Simulation summary

* HfTiSiGe (space group Pmmm, no. 47): PBE near-Fermi-level density of states (DOS, window half-width ≈ 0.4 eV) 0.566 states/eV per atom, mixing enthalpy with respect to Pmmm Ti2SiGe and Pmmm Hf2SiGe 8.153 meV/atom
* boron monoarsenide (BAs) (space group P6_3/mmc, no. 194), two-dimensional crystal, 2-layer: HSE03 CBM depth below vacuum 4.68 eV
* (110)-oriented RhCo4 surface (space group I4/m, no. 87), film thickness 11.9 Å: RPBE work function 3.76 eV
* NaLiTaNbO6 (space group R3): PBE (remark: doubtful: it includes the strain energy of another functional's geometry) ΔHf -2.63 eV per atom
* YCo2Ge2 (space group I4/mmm), neutral Y vacancy, 25-atom cell, from the pure elements: PET-OMat-S (machine-learned potential) formation energy E_f 3.69 eV
* (010)-oriented ScGaN2 surface (space group Pmc2_1, no. 26), film thickness 5.9 Å: PBEsol CBM depth below vacuum 2.22 eV
* Na2BiNbO6 (space group R3, no. 146): PBE calculated maximum bandgap in the neighbourhood of the Fermi energy 1.034 eV, calculated occupied-unoccupied gap 1.034 eV
* Cu2GaAlSe4 (space group I-4, no. 82), neutral copper vacancy defect (VCu) (site 2 of 2), supercell size: 40 atoms: LDA calculated maximum bandgap in the neighbourhood of the Fermi energy 0.631 eV, calculated occupied-unoccupied gap 0.000 eV; vs experiment: undoped CuAl0.5Ga0.5Se2 (alloy): band gap 2.21 eV (single crystal, 10 K, from A exciton series, wavelength-modulated reflectivity)
* 24R-carborundum, indium incorporated on the silicon sublattice (InSi) (site 6 of 8), dopant: In, 4.17%: LDA (remark: doubtful) total spin magnetic moment of the cell 0.119 μB, maximum site-projected spin moment 0.018 μB
* (11-20)-oriented LaCuGe surface (space group P6_3/mmc, no. 194), film thickness 8.6 Å: PBE work function 3.12 eV
* Al5PAs3Sb (space group R3m), (11-20) surface, 6.1 Å film: LDA ionization energy 5.17 eV
* (11-20)-oriented CaCuP surface (space group P6_3/mmc, no. 194), film thickness 8.1 Å: PBE calculated E_gap 0.74 eV; vs experiment: CaCuP (hexagonal, planar Cu-P sheets, P63/mmc): band gap 0.9 eV (film, optical transmission and reflection)
* CsKSnCl6 (space group F-43m, no. 216): GW (G0W0 from PBEsol) calculated E_gap 5.00 eV
* GeSi3O8 (space group P2/m, no. 10), phosphorus incorporated on the oxygen sublattice (PO) (site 1 of 4), dopant: P, 6.25%: PBEsol+D3(BJ) total spin magnetic moment of the cell 0.995 μB, maximum site-projected spin moment 0.282 μB
* wurtzite cadmium(II) sulfide (space group P6_3mc, no. 186), bismuth incorporated on the sulfur sublattice (BiS), on 1 of 18 sublattice sites: PBE0 calculated occupied-unoccupied gap 1.210 eV, total spin magnetic moment of the cell 1 μB, maximum site-projected spin moment 0.310 μB
* YCI, two-dimensional crystal: PBEsol work function 4.50 eV